| crystal | space group | case | theory | remark | result | measured |
|---|---|---|---|---|---|---|
| PdCoO₂ delafossite | - | - | DFT (PBEsol) | doubtful | density of states within about 0.2 eV of the Fermi level 0.154 states/eV per atom; mean Fermi velocity 5.387 10⁵ m/s | - |
| NbWMo₂S₅Se₃ | - | two-dimensional crystal, ε_biax = -1% in plane | DFT (PBE) | - | density of states within about 0.2 eV of the Fermi level 0.394 states/eV per atom; energy relative to the unstrained cell 3.316 meV/atom; mean in-plane stress, positive in tension -1.471 N/m | - |
| rock-salt HfB | Fm-3m | - | DFT (PBE) | - | volume 14.1 Å³ per atom | - |
| orthorhombic ordered W₀.₅Mo₀.₅Se₂ | Pmmn, no. 59 | uniaxially strained by +1% along [010], zero transverse strain | HSE06+D3(BJ)-ATM | - | calculated smallest direct gap 1.615 eV | unstrained W0.5Mo0.5Se2 (alloy, P63/mmc): smallest direct gap 1.56 eV (optical absorption at room temperature) |
| cubic Tl₃TaSe₄ (thallium tantalum selenide) | I4̄3m, no. 217 | using the Tl₃VSe₄ cell parameters | DFT (PBEsol) | - | static permittivity 18.8 | - |
| orthorhombic Zr₃CN₂ | Immm, no. 71 | uniaxially strained by +2% along [001], zero transverse strain | DFT (PBEsol) | - | density of states within about 0.2 eV of the Fermi level 0.289 states/eV per atom; energy relative to the unstrained cell 6.735 meV/atom; uniaxial stress, positive in tension 9.060 GPa | - |
| Mg2PdZn | P4/mmm | - | DFT-LDA | - | density of states within about 0.2 eV of the Fermi level 0.299 states/eV per atom | - |
| monoclinic ordered Sc₀.₁₂₅Ga₀.₃₇₅Al₀.₅N | Pm, no. 6 | - | DFT (PBEsol) | - | volume 11.2 Å³ per atom | - |
| α-cobalt metal | - | - | r2SCAN meta-GGA | - | density of states within about 0.2 eV of the Fermi level 0.776 states/eV per atom; spin polarisation near the Fermi level -68.87 %; largest spin moment on one atom 1.958 μB | ordered moment 1.71 μB (powder, for Co) |
| NaLiTa2S6 | Cmmm | - | DFT (PBEsol) | - | calculated band gap 0.00 eV | - |
| tetragonal K₂ZnF₂Cl₂ | I4/mmm, no. 139 | - | vdW-DF2 | - | volume 25.2 Å³ per atom | - |
| GeI2 | - | sheet | DFT-LDA | - | ionization potential 6.01 eV | - |